formula & symmetry & system & experimental value & functional & remark & result \\
\hline
2H-ScCuO$_2$ & P6$_3$/mmc, #194 & using the CuInO$_2$ cell parameters & unstrained ScCuO2 (3-layer polytype, R-3m): optical gap = 3.88 eV (powder, UV-vis absorption spectra) & LDA & - & calculated direct gap E$_g$,dir 2.315 eV \\
fluorite-type SrF$_2$ & - & under biaxial strain of -2.25% in the (001) plane, other dimensions fixed & - & PBEsol & - & E$_{strain}$ 10.52 meV atom⁻¹; ⟨σ$_∥$⟩ (tension positive) -4.322 GPa \\
SnSiO4 & Cmmm & - & - & rigid-ion Morse (force field) & - & lowest optical phonon frequency at Γ (imaginary shown as negative) -217.1 1/cm \\
trigonal LuYO$_3$ & P$\bar{3}$m1, #164 & +1% isotropic strain within the (0001) plane & - & PBEsol & - & V/N 12.8 Å^3/atom \\
ordered W$_{0.5}$Mo$_{0.5}$Se$_2$ & - & two-dimensional structure & - & PBEsol & - & ionization potential (IP) 5.24 eV \\
HfZrTi2Se8 & Pm & - & - & HSE06 & doubtful: the step to a band edge, which was taken from another method's bands, may not hold here & calculated direct gap E$_g$,dir 1.150 eV \\
TaRe2S5Se & - & sheet & - & r2SCAN & doubtful & WF 4.72 eV \\
orthorhombic InScYN$_3$ & Imm2, #44 & - & - & MACE-MPA-0 (machine-learned potential) & - & lowest optical phonon frequency at Γ (imaginary shown as negative) 118.5 1/cm \\